Computed values

Q: What does HSE06 hybrid DFT give for Al2PN in Amm2, no. 38?
A: The theoretical electronic band gap is 1.00 eV.

Task: estimate the LAK result for Al4Ni3Co in Pmmm, no. 47 (under biaxial strain of +2% in the (100) plane).
Answer: theoretical electronic band gap 0.00 eV

Q: What does HSE12 give for InZrN2 in P4/mmm (on the lattice of YZrN2)?
A: The theoretical electronic band gap is 0.00 eV.

Q: What does HSE06 hybrid DFT give for Cu5Ni4 in I4/mmm, no. 139?
A: The theoretical electronic band gap is 0.00 eV.

Task: estimate the WC result for Cd2LaSrSi2 in Pmma, no. 51.
Answer: theoretical electronic band gap 0.00 eV

Q: What does GFN1-xTB (tight binding) give for AlB3As4 in R3m, no. 160 (+3% strain along [1-100], no Poisson relaxation)?
A: The theoretical electronic band gap is 0.00 eV.

Q: What does SCAN give for IrGe in P213, no. 198?
A: The theoretical electronic band gap is 0.00 eV.
Experimentally, IrGe (B13, MnP type, Pnma) has a band gap of 0 eV (a metal, no gap).

Q: What does BEEF-vdW give for NiEuSi3 in I4mm, no. 107?
A: The theoretical electronic band gap is 0.00 eV.

Task: estimate the mBJ result for CrRbS2O8 in P-3, no. 147.
Answer: theoretical electronic band gap 4.17 eV

Q: What does r2SCAN meta-GGA give for 87R-SiC in R3m (+0.75% uniaxial strain along [1-100])?
A: The theoretical electronic band gap is 2.30 eV.
When unstrained SiC (3C) is measured, the band gap is 2.3 eV (indirect; same value listed for 0 K and room temperature).

Q: What does PBEsol+DMFT give for Al5W2Nb in P4/mmm, no. 123?
A: The theoretical electronic band gap is 0.00 eV.

Task: estimate the DFT-LDA result for Hg2Pb3SSe4 in R3m (remark: doubtful: the gap is so narrow that the bands may be crossed or inverted).
Answer: theoretical electronic band gap 0.13 eV

Task: estimate the HSE06 hybrid DFT result for Pt3Nb in P21/m, no. 11 (under 10 GPa pressure).
Answer: theoretical electronic band gap 0.00 eV

Task: estimate the r2SCAN meta-GGA result for MgCaGe2P4 in I-4, no. 82 (constrained to the CaMgSi2P4 lattice).
Answer: theoretical electronic band gap 1.17 eV

Task: estimate the HSE06+D3 result for AgNCO in Cmcm, no. 63 (under 6 GPa pressure).
Answer: theoretical electronic band gap 2.94 eV
When AgNCO (Cmcm) at ambient pressure is measured, the optical gap is 4.0 eV (optical).

Task: estimate the HSE06 hybrid DFT result for Au5VAs in P4/mmm, no. 123 (remark: not the ground state).
Answer: theoretical electronic band gap 0.00 eV